1. Co2Al3 (C2/m), (100) surface, 7.4 Å film: r2SCAN meta-GGA (remark: doubtful: the cells may differ in a second way, such as a distortion that only some of them made, so their differences needn't come from the stated change) work function 3.79 eV
2. S2 Sn1 (110) surface (Pa-3), 9.0 Å thick film: DFT (PBE) work function 5.39 eV [observed: S2 Sn1 (P-3m1): work function = 4.81 eV (XPS secondary-electron cut-off)]